Calculated properties

Formula	Symmetry	Case	Theory	Remark	Specific surface energy [J m-2]	measured
As4 Sr3(101) surface	Fdd2	-	r²SCAN+rVV10	-	0.70	-
Hf3Cu2Ag	Fd-3m	(331) surface	r2SCAN meta-GGA	-	1.79	-
Cu2NiSi	I-4m2	(213) surface, no spin	r2SCAN meta-GGA	-	1.64	-
anti-La2O3-type Mg3Sb2(0001) surface	-	-	r²SCAN+rVV10	-	0.53	-
N4 O12 Ti1(110) surface	P21/c	-	r²SCAN+rVV10	-	0.13	-
Ge1 Si7 Ti4(010) surface	I212121	-	r2SCAN meta-GGA	-	1.94	-
Fe1 Mn1(100) surface	Pmma	-	r2SCAN meta-GGA	-	1.82	-
nitratine (NaNO3)	R-3c	(10-14) surface	r²SCAN+rVV10	-	0.29	-
TiRhSn	F-43m	(210) surface	r2SCAN meta-GGA	-	1.35	-
Cr2 La3 O12 Ru2 Sr1(010) surface	P1	-	r2SCAN meta-GGA	-	1.44	-
Ag1 Cu2 P1 Se4(102) surface	I-42m	-	r2SCAN meta-GGA	-	0.36	-
wollastonite-2M (CaSiO3)	-	(001) surface	r2SCAN meta-GGA	-	0.78	-
CaMo2SiO4(PO4)2	C2/c	(100) surface	r²SCAN+rVV10	may be polar	1.20	-
Pd9 Sc5 Sn4 Zn1(130) surface	I-4	-	r2SCAN meta-GGA	-	1.36	-
PtAl3	Cmcm	(130) surface	r2SCAN meta-GGA	-	1.20	-
S1 Se3 W2(0001) surface	R3m	-	r2SCAN meta-GGA	-	0.04	-
double perovskite Ca3TeO6(110) surface	-	-	r2SCAN meta-GGA	-	1.33	-
Fe5ZnB2	I4/mcm	(105) surface	r2SCAN meta-GGA	-	2.26	-
Al16 As31 Ga15 Si2(11-20) surface	R3m	-	r2SCAN meta-GGA	-	0.94	-
Bi1 Rb1 S2(10-14) surface	R-3m	-	r²SCAN+rVV10	-	0.32	-
Al2 Be1 N4 Sn1(001) surface	I-42m	-	r2SCAN meta-GGA	may be polar	2.71	-
Mn6SiB2	Immm	(111) surface	r2SCAN meta-GGA	-	1.97	-
Al1 Re4 Ta2 W1(114) surface	I4/mmm	-	r2SCAN meta-GGA	-	3.23	-
Ga2 Ni5 Zn6(321) surface	I-43m	treated as non-magnetic	r2SCAN meta-GGA	-	1.58	-
S24 Sc4 Zr9(10-10) surface	P-31m	-	r²SCAN+rVV10	-	0.91	-
Al1 Cl4 In1(102) surface	P21/c	-	r2SCAN meta-GGA	-	0.06	-
Al2 C2 Sr1(111) surface	Fddd	-	r2SCAN meta-GGA	-	1.24	-
body-centered cubic Na(110) surface	-	-	r2SCAN meta-GGA	-	0.23	Na (Im-3m): mean surface energy 0.234 J/m² (estimated from the liquid's surface energy at the melting point)
Li2CaRh2Ga2	R-3m	(10-17) surface	r²SCAN+rVV10	-	0.87	-
Ba6 S14 Zn6 Zr1(321) surface	I4/mcm	-	r2SCAN meta-GGA	perhaps lowered by a distortion	0.57	-
B4 Nd2 Ru5(133) surface	Fmmm	-	r2SCAN meta-GGA	-	1.97	-
Y2Ge2O7	P41212	(101) surface	r2SCAN meta-GGA	perhaps lowered by a distortion	1.22	-